First-principles data

[PET-MAD-S 1.6 (machine-learned potential)] geikielite (magnesium titanate) (R-3), at 2.5 GPa: average volume per atom = 10.1 Å^3/atom; vs experimental value: MgTiO3 (R-3) at ambient pressure: volume = 10.26 Å³/atom (diffraction)
[GGA-PBE] indium gallium aluminum oxide InGaAl2O6 (R3), +3% uniaxial strain along [11-20]: average volume per atom = 10.1 Å^3/atom
[PBE+U] strontium cobalt tin oxide Sr2Co2SnO7 (P-421m): average volume per atom = 15.9 Å^3/atom
[r²SCAN] InC (Fm-3m): average volume per atom = 13.8 Å^3/atom
[PET-OMat-S (machine-learned potential)] hafnium zirconium molybdenum nitride Hf2ZrMoN4 (P4mm): average volume per atom = 11.5 Å^3/atom
[rigid-ion Morse (force field)] MgZn4O5 (I-4m2), -1.5% biaxial strain in the (100) plane: average volume per atom = 11.6 Å^3/atom
[DFT-LDA] δ-WN (P-6m2), -1% biaxial strain in the (0001) plane: average volume per atom = 9.8 Å^3/atom; vs experimental value: unstrained WN (P-6m2): volume = 10.23 Å³/atom (diffraction)
[GGA-PBEsol] FePt4Co3 (P-4m2), +1.5% biaxial strain in the (001) plane: average volume per atom = 13.2 Å^3/atom
[GGA-PBEsol] B20 CoSi (P213): average volume per atom = 10.5 Å^3/atom
[GGA-PBEsol] face-centered cubic magnesium: average volume per atom = 22.6 Å^3/atom; vs experimental value: Mg (P63/mmc): volume = 23.24 Å³/atom (diffraction)
[rSCAN] TaWCr2P4 (Amm2): average volume per atom = 13.6 Å^3/atom
[GGA-PBEsol] YCuTe2 (P3m1), -1.2% biaxial strain in the (10-10) plane: average volume per atom = 26.7 Å^3/atom
[MACE-MPA-0 (machine-learned potential)] Hg2SnSe2Te (Immm): average volume per atom = 27.0 Å^3/atom
[GGA-PBE] cobalt palladium nickel germanide Co2PdNiGe4 (Pm): average volume per atom = 14.2 Å^3/atom
[CHGNet 0.3.0 (machine-learned potential)] yttrium scandium nitride YSc2N3 (I4/mmm), -2.25% biaxial strain in the (110) plane: average volume per atom = 12.5 Å^3/atom
[GGA-PBEsol] SnGe2Se2Te (Immm): average volume per atom = 24.6 Å^3/atom
[PET-MAD-S 1.6+D3(BJ) (machine-learned potential)] W2Se3Te (P3m1), P3m1 order with 6% unlike pairs: average volume per atom = 21.8 Å^3/atom
[GGA-PBE] barium europium silicide BaEuSi4 (P-3m1): average volume per atom = 23.1 Å^3/atom
[GGA-PBE] W3Mo (R-3m), +1.2% biaxial strain in the (11-20) plane: average volume per atom = 16.3 Å^3/atom
[rev-vdW-DF2] rutile titanium dioxide: average volume per atom = 10.5 Å^3/atom; vs experimental value: volume = 10.39 Å³/atom (300 K, diffraction)
[PET-OMat-S (machine-learned potential)] ordered Sn1.5Ge0.5C (P63mc), -0.75% biaxial strain in the (0001) plane: average volume per atom = 20.2 Å^3/atom
[GGA-PBEsol] intermetallic Fe2CoPdNi4 (Pmmm), -2.25% uniaxial strain along [010]: average volume per atom = 11.1 Å^3/atom
[SevenNet-0 (machine-learned potential)] ordered Ge0.25Si0.75O2 (C2): average volume per atom = 15.4 Å^3/atom
[r²SCAN] YGa3 (Pm-3m): average volume per atom = 19.1 Å^3/atom
[PET-MAD-S 1.6 (machine-learned potential)] In5PBiSb3 (R3m): average volume per atom = 33.6 Å^3/atom
[GFN1-xTB (tight binding)] B3 aluminum phosphide, +1.6% biaxial strain in the (001) plane: average volume per atom = 21.8 Å^3/atom
[GGA-PBEsol] tungsten zirconium silicide W2ZrSi2 (I4/mmm): average volume per atom = 16.3 Å^3/atom
[MACE-MPA-0 (machine-learned potential)] Au2GeP2 (Cmcm): average volume per atom = 20.1 Å^3/atom
[GGA-PBE] lead cadmium zinc selenide PbCd2ZnSe4 (P3m1), at 1.5 GPa: average volume per atom = 29.3 Å^3/atom
[r²SCAN] alpha-Sn (Fd-3m): average volume per atom = 35.2 Å^3/atom; vs experimental value: volume = 34.19 Å³/atom (diffraction)
[GFN1-xTB (tight binding)] ordered Ge0.5Si2.5N4 (Pm), +2.4% biaxial strain in the (010) plane: average volume per atom = 12.0 Å^3/atom
[PET-MAD-S 1.6 (machine-learned potential)] thallium lead tin iodide Tl2PbSnI6 (P4/mmm): average volume per atom = 47.9 Å^3/atom